Simulation summary

HfTa [P-3m1]
functional: DFT (PBE)
volume: 20.4 Å³ per atom

3C-Ag
functional: DFT (PBE)
volume: 17.8 Å³ per atom
expt.: volume = 17.05 Å³/atom (293 K, diffraction)

Hf3Co3GeSi2 [P-6]
functional: MACE-MPA-0 (machine-learned potential)
volume: 14.8 Å³ per atom

Sn5SiC6 [P31m]
functional: MACE-MPA-0 (machine-learned potential)
volume: 15.3 Å³ per atom

In3P2As [P3m1]
functional: GFN1-xTB (tight binding)
volume: 27.0 Å³ per atom

CdZn3S3Se [Cm]
functional: Stillinger-Weber (force field)
volume: 21.8 Å³ per atom

ZrSnO4 [P2/c]
functional: DFT (PBEsol)
volume: 14.3 Å³ per atom

Pb3CdTaP4 [P-43m], under 8 GPa
functional: DFT (r2SCAN)
volume: 25.3 Å³ per atom

La5Sn3 [P6_3/mcm]
functional: DFT (PBEsol)
volume: 32.8 Å³ per atom

beta-GaSe [P6_3/mmc]
functional: PBE+D3(BJ)
volume: 24.5 Å³ per atom
expt.: volume = 24.24 Å³/atom (diffraction)

RbK2Mn2F7 [I4/mmm], +1% (001) biaxial strain
functional: MACE-MPA-0 (machine-learned potential)
remark: not the ground state
volume: 17.3 Å³ per atom

Sn5Se4Te [C2/m], under 0.5 GPa
functional: PET-MAD-S 1.6 (machine-learned potential)
volume: 28.1 Å³ per atom

ZrTaCN [P3m1], -1.5% (0001) biaxial strain
functional: DFT (PBE)
volume: 11.4 Å³ per atom

alpha-As
functional: DFT (PBE)
volume: 22.6 Å³ per atom
expt.: volume = 21.53 Å³/atom (diffraction)

InAlO3 [Pm-3m]
functional: DFT (r2SCAN)
volume: 9.9 Å³ per atom

defect chalcopyrite ZnGa2S4, +1% strain applied along the [100] axis
functional: DFT (r2SCAN)
volume: 21.0 Å³ per atom

Sc3GaO6 [R3], under 4 GPa
functional: PET-OMat-S (machine-learned potential)
volume: 11.2 Å³ per atom

GeScBiTe4 [Cccm]
functional: DFT (PBEsol)
volume: 30.4 Å³ per atom

GeSn3O8 [P-4m2]
functional: SevenNet-0 (machine-learned potential)
volume: 13.4 Å³ per atom

KLaSn2O6 [P4/mmm]
functional: DFT (PBEsol)
volume: 13.4 Å³ per atom

PbSiCSn [Pmm2]
functional: PET-OMAD-S (machine-learned potential)
volume: 22.0 Å³ per atom

KAgBr2 [P-3m1]
functional: DFT (PBEsol)
volume: 28.1 Å³ per atom

cubic CaZrO3 [Pm-3m]
functional: DFT (r2SCAN)
volume: 13.9 Å³ per atom
expt.: volume = 12.99 Å³/atom (diffraction)

wurtzite ZnSe [P6_3mc]
functional: optB88-vdW
volume: 24.1 Å³ per atom
expt.: volume = 22.39 Å³/atom (diffraction)

MoRu3 [Imm2], +0.75% strain applied along the [001] axis
functional: DFT (PBEsol)
volume: 13.8 Å³ per atom

YP [Fm-3m]
functional: DFT (PBE)
volume: 22.8 Å³ per atom
expt.: volume = 22.57 Å³/atom (diffraction)

InGaS2 [P-6m2]
functional: PBE+D3(BJ)
volume: 23.8 Å³ per atom

Ga3NO3 [R-3m], +2% strain applied along the [11-20] axis
functional: DFT (PBE)
volume: 10.8 Å³ per atom

SbVSe4 [P-6m2], +2% (11-20) biaxial strain
functional: PBE+D3(BJ)
volume: 23.0 Å³ per atom

PbSnPBi [R3m]
functional: LAK
volume: 37.3 Å³ per atom

Mo2IrCu [Pmm2], under 4 GPa
functional: DFT (LDA)
volume: 13.6 Å³ per atom

AuBiCl4 [Cmmm]
functional: revPBE+D3(BJ)
volume: 28.4 Å³ per atom